DFT results

Compound & Space group & Theory & Computed band gap [eV] & expt. \\
\hline
CaNi$_{4}$Si$_{4}$Y & P4/mmm, #123 & r²SCAN & 0.0 & - \\
6H-Ba$_{3}$O$_{9}$Sb$_{2}$Zn & - & HSE06 & 4.1 & - \\
Mg$_{2}$PdSn & Pmmn, #59 & HSE06 & 0.0 & - \\
BNbRu & Pmma, #51 & r²SCAN & 0.0 & band gap = 0 eV (a metal, no gap) \\
Au$_{5}$Ta & C2/m, #12 & HSE06 & 0.0 & - \\
CeKSe$_{4}$Si & P2$_{1}$, #4 & HSE06 & 2.9 & - \\
Bi2MgF12 & P-1 & HSE06 & 4.6 & - \\
CePu4Co3 & P4/mbm, No. 127 & r²SCAN & 0.0 & - \\